DFT results

HSE06 gives BiInS3 (P21/m) (-0.8% biaxial strain in the (010) plane) a calculated lowest direct bandgap of 2.315 eV. As measured, BiInS3 (Pnma) has a band gap of 1.3 eV (film, 500 nm, optical absorption).